DFT results

r2SCAN meta-GGA gives a silver atom occupying an iridium lattice site (Ag_Ir) in tetragonal VIr (substitution level 1/16) (remark: doubtful: the cell, or its vacuum, may be too small for this result) a doped-site bond distance d_avg, averaged over the 12 nearest neighbours of 2.749 Å.

DFT-LDA predicts that a sheet of InSb₃S₆ in P2₁/m, #11 (1-layer) has a conduction-band effective mass of 0.37 mₑ.

PBEsol+D3(BJ) gives K₄ZnAsP in R3m, #160 a calculated largest eigenvalue gap in the neighborhood of the Fermi level of 0.815 eV and a calculated gap between the highest occupied and lowest unoccupied levels of 0.815 eV.

HSE06 hybrid DFT predicts that Fr₂Te₃ (110) in Cmc2₁, #36 (13.9 Å thick film) has an average distance from each atom to its closest neighbor of 3.208 Å, a slab thickness d between the centres of the outermost atoms of 13.26 Å and a smallest interatomic separation of 2.741 Å.

r2SCAN meta-GGA gives a neutral Ga vacancy in La3Zn2Ga in Cmmm (24-atom cell) a D(E) averaged from about 0.4 eV below to about 0.4 eV above EF of 0.943 states/eV per atom.

HSE06 hybrid DFT gives Rb₂CoSe₂ in Ibam, #72 (remark: not the ground state) a calculated largest eigenvalue gap in the neighborhood of the Fermi level of 2.596 eV, a calculated gap between the highest occupied and lowest unoccupied levels of 2.596 eV and a largest atomic spin magnetic moment of 2.614 Bohr magnetons.

HSE06 hybrid DFT gives hcp gold (112̄0) in P6₃/mmc, #194 (5.7 Å thick film) a calculated band-gap energy of 0.00 eV. Experiment gives bulk Au (phase not stated) a band gap of 0 eV (a metal, no gap).

r2SCAN meta-GGA predicts that Zr₈NbMoGa₆ in I4̄2m, #121 has a D(E) averaged from about 0.4 eV below to about 0.4 eV above EF of 0.888 states/eV per atom, a Voigt–Reuss–Hill shear modulus of 50.52 GPa, a Young's modulus E in the Hill approximation of 133.9 GPa, a mixing energy relative to Zr₄NbGa₃ and Zr₄MoGa₃ in the I4/mcm structure of -3.387 meV per atom, a Poisson's ratio (Voigt–Reuss–Hill average) of 0.325 and a longitudinal acoustic velocity (polycrystalline average) of 5.166 km s⁻¹.

vdW-DF-C09 gives RhCo₃Ni₂ (112̄0) in P3m1, #156 (7.6 Å thick film) (remark: doubtful: it includes the strain energy of another functional's geometry) a surface energy γ of 3.16 J m-2.

HSE06 hybrid DFT predicts that a selenium atom occupying a phosphorus lattice site (Se_P) in cadmium germanium phosphide chalcopyrite (substitution level 1/16) has a calculated largest eigenvalue gap in the neighborhood of the Fermi level of 1.224 eV and a calculated gap between the highest occupied and lowest unoccupied levels of 0.000 eV. Measurements on undoped CdGeP2 (chalcopyrite, I-42d) find a band gap of 1.8 eV (298 K).

HSE06 hybrid DFT gives a silicon atom occupying an oxygen lattice site (Si_O) in alpha-lithium oxide (substitution level 1/16) (remark: doubtful) a calculated largest eigenvalue gap in the neighborhood of the Fermi level of 2.084 eV. Experimentally, undoped Li2O (Fm-3m) has an optical gap of 6.6 eV (optical absorption).

HSE06 hybrid DFT gives the (0001) surface of Mg3Hf3Zr in P63/m (7.4 Å film) (remark: doubtful: it includes the strain energy of another functional's geometry) a surface energy γ of 1.41 J m-2.